Calculated properties

r2SCAN+rVV10 predicts that ScGaN2 (Pmc21) has a static dielectric constant κ of 12.3.
r2SCAN, of the electrons alone, at long wavelengths predicts that Na$_{2}$ScIO$_{6}$ (R$\bar{3}$, #148) has a refractive index n of 1.903 and a double refraction of 0.009.
r2SCAN predicts that KTa$_{2}$O$_{5}$ (I4$_{1}$/amd, #141) has a mass density of 8.06 g cm⁻³, a formation energy ΔE$_{cp}$ relative to the most competing phases of 77 meV/atom, a crystal binding energy relative to isolated atoms of 6.73 eV per atom and a N(E$_{F}$) of 0.10 per eV per atom.
r2SCAN+rVV10 gives MoSe$_{2}$ (C2/m, #12) a net magnetic moment μ of 0.00 μ_B/atom.
r2SCAN+rVV10 gives AuSbS$_{2}$ (P2$_{1}$, #4) a calculated band gap of 1.21 eV.
r2SCAN+rVV10 predicts that RbI$_{2}$Cl (R3m, #160) has an effective hole mass m$_{h}$* along the direction of largest mass of 1.95 mₑ, a separation ΔE between the top valence band and the next lower band at the hole band edge of 0.93 eV, a smallest splitting between the lowest and next conduction bands near the conduction band minimum of 3.29 eV, a closest approach in energy of the top valence band to the next lower band around the VBM of 0.24 eV, a splitting between the spin-up and spin-down conduction band minima of 0.00 eV and a splitting between the spin-up and spin-down valence band maxima of 0.00 eV.
r2SCAN gives RbY(SeO$_{3}$)$_{2}$ (Pnma, #62) a net magnetic moment μ of 0.00 μ_B/atom.
r2SCAN+rVV10 gives Cs$_{3}$Sb$_{2}$I$_{6}$Br$_{3}$ (R3m, #160) an E$_{f}$ of -1.12 eV per atom.
r2SCAN+rVV10 gives Ag$_{2}$Se (P2$_{1}$/c, #14) an E$_{f}$ of -0.11 eV per atom. In experiments on Ag2Se (P212121), the formation enthalpy is -42.8 kJ/mol, or -0.148 eV per atom (at 298 K, by solid-state galvanic cell measurements).
HSE06 gives LuCu$_{2}$Se$_{2}$I (R$\bar{3}$m, #166) a calculated band gap of 2.12 eV.
r2SCAN gives rock-salt CsF (Fm$\bar{3}$m, #225) an electronic part of the relative permittivity (ε$_{el}$) of 2.27, a lowest zone-center optical phonon frequency of 124 cm-1 and a highest zone-centre vibrational frequency including the LO shift of 238 cm-1. When CsF (Fm-3m) is measured, the electronic permittivity is 2.16.
r2SCAN gives KNO (C2/m, #12) an E$_{f}$ of -0.84 eV per atom.